We ran MACE-MPA-0 (machine-learned potential) on AgAuBi2 (Immm, orthorhombic) and found that its formation energy per atom is 0.05 eV/atom.

When a sheet of W2S3Se is calculated with optB88-vdW (remark: doubtful), the electron affinity χ is 4.27 eV.

We ran PBE+D3(BJ) on LaTaCl8 (P2, monoclinic) (remark: doubtful) and found that its CBM effective mass is 2.94 mₑ.

We ran r2SCAN on Hf5ZrCN5 (Cm) (-2.4% uniaxial strain along [001], other dimensions held) and found that its mean density of states in a window of roughly ±0.4 eV centred on E_F is 0.267 states/eV per atom and its σ (uniaxial, tension positive) is -12.75 GPa.

We ran SevenNet-0 (machine-learned potential) on La3AlO6 (R-3, rhombohedral) and found that its lowest optical-branch frequency at the BZ center (negative for an imaginary mode) is 78.01 1/cm.

When PtAl3 (P4/mmm, tetragonal) is calculated with PBE, the lowest optical-branch frequency at the BZ center (negative for an imaginary mode) is 74.62 1/cm.

We ran AM05 on CsRbCl8 (Pc, monoclinic) (remark: doubtful) and found that its directional harmonic mean hole mass ⟨1/m_h*⟩⁻¹ is 4.667 mₑ.

We ran r2SCAN+rVV10 on TaMoSe3Te (P3m1, trigonal) (uniaxial [1-100] strain of -1.5%) and found that its calculated energy gap is 0.00 eV.

We ran PBE on tripotassium arsenide (P63/mmc, hexagonal) and found that its calculated energy gap is 0.31 eV.

We ran r2SCAN on Sc4AlGaN6 (C2/m, monoclinic) (+2.4% equibiaxial strain in (001)) and found that its mean atomic volume is 11.0 A^3/atom.

When Mn3WP2As2 (Pm, monoclinic) (+3.6% equibiaxial strain in (001)) is calculated with r2SCAN, the mean density of states in a window of roughly ±0.2 eV centred on E_F is 0.434 states/eV per atom, the spin polarization near the Fermi level is 8.68 % and the maximum spin magnetic moment on a single atom is 2.727 Bohr magnetons.

We ran RPBE on 3C-carborundum (uniaxial [001] strain of -2.4%) and found that its mean atomic volume is 10.5 A^3/atom. Measurements on unstrained SiC (F-43m) find a volume of 10.35 Å³/atom (diffraction).